Within r²SCAN, SrCa2B12O21 [Pmn21] is found to have a Young's modulus E of 294 GPa.

Within r2SCANh, CaAgN [I4/mmm] is found to have a calculated minimum vertical gap between the valence and conduction bands of 1.70 eV, a calculated band gap in the presence of spin-orbit coupling of 0.65 eV, a ρ of 4.88 g/cm³ and an energy above the convex hull of competing phases of 109 meV atom⁻¹.

Within r2SCAN+rVV10, gamma-CuI is found to have a net magnetic moment μ of 0.00 μ_B/atom.

Ti3AlGeSi4 [Cmcm] was studied in r²SCAN, where its formation energy from the elements equals -0.54 eV atom⁻¹.

Within r²SCAN, Ni3ZnB2 [C2/m] is found to have an incompressibility of 216 GPa.

Within HSE, ScOI [Pmmn] is found to have a calculated bandgap of 3.14 eV.

The (110) surface plane of RbZn2VMoO8 [C2/c] was studied in r²SCAN, where its E_ads(H2O) on a metal or metalloid ion equals -1.27 eV, its E_ads(NH3) on a metal or metalloid ion equals -1.45 eV and its relative energy of adsorption ΔE_ad(H2O) − ΔE_ad(NH3) at a surface metal or metalloid ion equals 0.17 eV.

Within r²SCAN, Ti3MnSb2 [P4/nmm] is found to have a G-modulus of 38 GPa and a Young's modulus E of 100 GPa.

PbCu7Mn4AlGe3Se16 [P1] was studied in r²SCAN, where its calculated bandgap equals 0.61 eV.

PrRu4As12 [Im-3] was studied in r²SCAN, where its G-modulus equals 81 GPa and its Young's modulus E equals 203 GPa.

Within the Hubbard-I limit (on PBEsol, with multiplets scaled to measurement), Eu2RuH6 [Fm-3m] is found to have a valence state of the f-block ion (Hubbard-I limit) of 2.

Sc2VTe3 [P63/mcm] was studied in r2SCAN+rVV10, where its average volume per atom equals 24.6 Å^3/atom.

The Va_Pt^0 defect in Ba3Pt7Au8 [Cmmm] (Pt-rich regime) was studied in r²SCAN, where its E_f equals 1.10 eV.

Within r²SCAN, the (112) surface of PdAu7 [I4/mmm] is found to have a γ_surf of 1.08 J m⁻².

Within r2SCAN+U, ordered Hf0.2Ti0.8O2 [P-421m] is found to have a ρ of 5.40 g/cm³ and an energy above the convex hull of competing phases of 28 meV atom⁻¹.

Within r2SCAN+rVV10, Cs5Cd3F11 [P4/mmm] is found to have a net magnetic moment μ of 0.00 μ_B/atom.